DFT results

Task: estimate the GGA-PBEsol result for Al2B4AsP3Sb2 (No. 8).
Answer: calculated energy gap 0.31 eV

Q: What does r²SCAN+D3(BJ)-ATM give for Cd3Zn3S2Se4 (No. 156)?
A: The calculated energy gap is 1.31 eV.

Q: What does HSE give for Li2HfWO6 (No. 148)?
A: The calculated energy gap is 4.34 eV.

Q: What does r²SCAN give for HgMgZnS2Se (No. 6)?
A: The calculated energy gap is 0.81 eV.

Q: What does HSE give for CaMgO2 (No. 129)?
A: The calculated energy gap is 4.37 eV.

Q: What does sX-LDA give for stannite Cu2ZnSiSe4?
A: The calculated energy gap is 1.83 eV.
In experiments on Cu2ZnSiSe4 (orthorhombic, wurtzite-derived, Pmn21), the band gap is 2.2 eV.

Q: What does HSE give for LaYBiTe (No. 8)?
A: The calculated energy gap is 0.00 eV.

Q: What does LDA give for Cu2AgZn (No. 123) (at the lattice parameters of Pd2AgZn)?
A: The calculated energy gap is 0.00 eV.

Task: estimate the HSE result for Cu5Si (No. 155).
Answer: calculated energy gap 0.00 eV

Q: What does GGA-PBEsol give for ordered Ge1.5Sn1.5C (No. 25)?
A: The calculated energy gap is 0.00 eV.

Q: What does HSE give for CuAlCl4 (No. 82)?
A: The calculated energy gap is 4.64 eV.
Experimentally, CuAlCl4 (P-42c) has an optical gap of 4.3 eV (powder, diffuse reflectance edge).

Task: estimate the HISS result for InGa4As4Sb (R3m).
Answer: calculated energy gap 0.00 eV